formula; space group; case; functional; remark; mean atomic volume [Å3/atom]; measured
orthorhombic ordered PbGe0.5Sn0.5; Pmm2; -; r2SCAN; -; 35; -
beta-MoB; -; +0.5% biaxial strain in the (010) plane; r2SCAN; -; 10; unstrained MoB (I41/amd): volume = 10.23 Å³/atom (diffraction)
tetragonal Mg4RhAu; P4/mmm; -; HSE12s; -; 18; -
rhombohedral Ca3Al2Te6; R3; -2% biaxial strain in the (0001) plane; r2SCAN; doubtful: it relaxed to a cell whose proportions differ from the given one's by over 8%; 41; -